| Crystal | Space group | Theory | Bulk modulus [GPa] | measured |
|---|---|---|---|---|
| WON | #14 | r²SCAN | 318 | - |
| ReCrMoB₆ | #156 | r²SCAN | 307 | - |
| tetragonal PdO | P42/mmc | GGA-PBE | 157 | - |
| TiFeO₃ | #9 | r2SCAN+U | 180 | TiFeO3 (ilmenite, R-3): bulk modulus 177 GPa (isothermal, K' fixed at 4, high-pressure X-ray diffraction) |
| Li₂Si₂O₅ | #15 | r²SCAN | 59 | - |
| YCaB₈ | #65 | r²SCAN | 167 | - |
| B2O3 | P63/m | r2SCAN+rVV10 | 38 | B2O3 (Cmc21): bulk modulus 169 GPa (powder, synchrotron X-ray diffraction in a diamond anvil cell) |
| RuNiUSi₂ | #129 | r²SCAN | 159 | - |
| CdPbAg₂S₄ | #7 | r2SCAN+rVV10 | 57 | - |
| Heusler LaAu2In | Fm-3m | r²SCAN | 83 | - |
| RhMg₂B₂ | #65 | r²SCAN | 133 | - |
| rutile-type PdF₂ | #136 | r²SCAN | 99 | - |
| PbC₆ClF | #1 | r2SCAN+rVV10 | 87 | - |
| GaSc₃C | #221 | r²SCAN | 108 | - |
| LuOBr | #129 | r2SCAN+rVV10 | 43 | - |
| VCsO₃ | #57 | r2SCAN+rVV10 | 31 | bulk modulus 62.9 GPa (single crystal, isothermal, linear P-V fit, single-crystal XRD) |
| Ni2BeSi | Fm-3m | r²SCAN | 218 | - |
| PbSnS2 | P21/m | r²SCAN | 28 | - |
| Nb3Ir | Pm-3n | r²SCAN | 234 | - |
| Co₂HoSi₂ | #139 | GGA-PBE | 151 | - |
| layered CoLiO₂ | - | r2SCAN+rVV10 | 169 | bulk modulus 149 GPa |
| O'-form P₂O₅ | - | r2SCAN+rVV10 | 49 | P2O5 (amorphous): bulk modulus 24.8 GPa (293 K) |
| Be₄ZrY₂S | #166 | r²SCAN | 96 | - |
| AgCsO₂ | #63 | r2SCAN+rVV10 | 31 | - |